{"formula": "Zn4AuHf", "sg": "P6/mmm, #191", "case": "-1.6% [0001] uniaxial strain", "xc": "r2SCAN meta-GGA", "average volume per atom [Å³ per atom]": 15.6}
{"formula": "Fe2La3O3P2", "sg": "I4/mmm, #139", "xc": "WC", "N(E) within ~0.2 eV of EF [states/eV per atom]": 0.389}
{"formula": "Ti2TaMo5", "sg": "P4/mmm", "xc": "MACE-MPA-0 (machine-learned potential)", "modulus of rigidity (Hill average) [GPa]": 61.14, "Young's modulus (Voigt–Reuss–Hill average) [GPa]": 167.3, "maximum zone-centre vibrational frequency of the computational cell [cm-1]": 253.0, "E − E(I4/mmm ordering) [meV per atom]": -0.711, "Hill-averaged Poisson ratio": 0.368, "isotropic aggregate VP [km/s]": 5.484}
{"formula": "TiPtNi2Si4", "sg": "Pm", "case": "-2% uniaxial strain along [001]", "xc": "r2SCAN meta-GGA", "theoretical E_gap [eV]": 0.00}
{"formula": "WTeO6", "sg": "P3, #143", "xc": "DFT (PBEsol)", "onset of the high-absorption region (α ≥ 10/μm) [eV]": 2.656, "optical reflectivity at a wavelength of 589 nm [%]": 25.21, "589 nm refractive index": 3.017, "589 nm extinction coefficient": 0.008, "193 nm refractive index": 1.299, "193 nm extinction coefficient": 0.809}
{"formula": "MnRb2I4", "sg": "I4/mmm, #139", "xc": "HSE06+BSE", "remark": "not the ground state", "Eb (lowest direct exciton) [eV]": 0.893, "lowest bright exciton energy [eV]": 3.337, "n_BSE(589 nm)": 2.052}
{"formula": "Ca4Mg2As2BiSb", "sg": "Cm, #8", "case": "+0.5% [001] uniaxial strain", "xc": "r2SCAN meta-GGA", "orientationally averaged effective hole mass (harmonic average) [mₑ]": 0.465}
{"formula": "Tl4CuIr3La2", "sg": "P-4m2, #115", "xc": "DFT (PBEsol)", "enthalpy of formation [eV/atom]": -0.05}
{"formula": "C15 Co2Zr", "experiment": "formation enthalpy -107 kJ/mol (298 K, direct synthesis calorimetry)", "xc": "mBEEF", "enthalpy of formation [eV/atom]": -0.24}
{"formula": "BaSrInVO6", "sg": "F-43m", "xc": "HSE06 hybrid DFT", "theoretical E_gap [eV]": 3.14}
{"formula": "Ba2BiTaO6", "sg": "C2/m", "experiment": "Ba2BiTaO6 (R-3): band gap 3.2 eV (film, 40 nm, optical absorption)", "xc": "HSE06 hybrid DFT", "theoretical E_gap [eV]": 3.44}
{"formula": "CuAu-ordered InCuS2", "xc": "WC", "modulus of rigidity (Hill average) [GPa]": 25.76, "Young's modulus (Voigt–Reuss–Hill average) [GPa]": 69.52, "single-crystal elastic constant C11 [GPa]": 123.4, "single-crystal elastic constant C12 [GPa]": 43.04, "single-crystal elastic constant C13 [GPa]": 65.67, "single-crystal elastic constant C33 [GPa]": 96.41}
{"formula": "AlCuPt2", "sg": "Cmmm, #65", "xc": "r2SCAN meta-GGA", "average volume per atom [Å³ per atom]": 13.8}
{"formula": "Pb6S2SeTe3", "sg": "C2/m, #12", "case": "(001) plane strained biaxially by +1.5%, remaining dimensions unchanged", "xc": "r2SCAN meta-GGA", "median optical excitation energy [eV]": 2.609, "elastic strain energy [meV per atom]": 4.487, "average in-plane stress (tensile positive) [GPa]": 1.530}
{"formula": "BaFeGeO6", "sg": "P312", "case": "on the lattice of BaRuGeO6", "xc": "PBEsol+DMFT", "theoretical E_gap [eV]": 0.00}
{"formula": "Ga2Au2LuMg2", "sg": "R-3m, #166", "xc": "r2SCAN meta-GGA", "enthalpy of formation [eV/atom]": -0.58}